Computed values

Cr3N (space group P6322), biaxially strained by -1.5% in the (0001) plane / r²SCAN / a-axis length: 4.563 Å / c lattice constant: 4.366 Å / D_calc: 7.171 g/cm3 / average distance from each atom to its closest neighbor: 1.894 Å / shortest Cr–X distance (X in the first shell): 1.894 Å / distance from Cr to its farthest first-shell neighbor: 1.894 Å
SiC2N4 (space group Pn-3m) / r²SCAN / a-axis length: 6.641 Å / D_calc: 1.226 g/cm3 / average distance from each atom to its closest neighbor: 1.268 Å
SnSTe (space group I212121), -2% uniaxial strain along [100] / HSE / a-axis length: 5.981 Å / lattice constant b: 6.669 Å / c lattice constant: 10.68 Å / D_calc: 4.342 g/cm3 / average distance from each atom to its closest neighbor: 2.530 Å / shortest Te–X distance (X in the first shell): 2.743 Å
Ta2W2Mo (space group I4mm) / r²SCAN / a-axis length: 3.205 Å / c lattice constant: 16.10 Å / D_calc: 16.57 g/cm3 / average distance from each atom to its closest neighbor: 2.756 Å / shortest W–X distance (X in the first shell): 2.723 Å / distance from W to its farthest first-shell neighbor: 3.275 Å
B4PAsSb2 (space group Pmm2) / HSE / a-axis length: 3.487 Å / lattice constant b: 3.489 Å / c lattice constant: 9.921 Å / D_calc: 5.403 g/cm3 / average distance from each atom to its closest neighbor: 2.116 Å
GaAl3N3P (space group Amm2), pressure: 6 GPa / r²SCAN / a-axis length: 3.257 Å / lattice constant b: 6.628 Å / c lattice constant: 9.109 Å / D_calc: 3.778 g/cm3 / average distance from each atom to its closest neighbor: 1.961 Å / shortest Al–X distance (X in the first shell): 1.914 Å
PtNiAl2 (space group Fm-3m) / r²SCAN / a-axis length: 5.949 Å / D_calc: 9.708 g/cm3 / average distance from each atom to its closest neighbor: 2.576 Å / minimum Pt–neighbor distance d_min: 2.576 Å
YScGe2 (space group Amm2) / r²SCAN / a-axis length: 3.868 Å / lattice constant b: 4.161 Å / c lattice constant: 10.43 Å / D_calc: 5.523 g/cm3 / average distance from each atom to its closest neighbor: 2.758 Å
AgSnF6 (space group P-1), biaxially strained by -1.5% in the (001) plane / r²SCAN (remark: doubtful: two programs disagree under PBEsol) / a-axis length: 5.085 Å / lattice constant b: 5.089 Å [experiment: AgSnF6 (P-1): a = 5.204, b = 5.253, c = 5.632 Å (powder, on the paper's own axes)]
BaLaPd2P2 (space group P-3m1) / r²SCAN / a-axis length: 4.246 Å / c lattice constant: 8.753 Å / D_calc: 6.695 g/cm3 / average distance from each atom to its closest neighbor: 2.723 Å / shortest Ba–X distance (X in the first shell): 3.376 Å / distance from Ba to its farthest first-shell neighbor: 3.425 Å
Sc2AgZn (space group P4/mmm) / r²SCAN / a-axis length: 3.379 Å / c lattice constant: 6.717 Å / D_calc: 5.699 g/cm3 / average distance from each atom to its closest neighbor: 2.906 Å
Pb2MgSe2Te (space group Immm) / r²SCAN / a-axis length: 4.269 Å / lattice constant b: 6.110 Å / c lattice constant: 12.99 Å / D_calc: 7.100 g/cm3 / average distance from each atom to its closest neighbor: 2.957 Å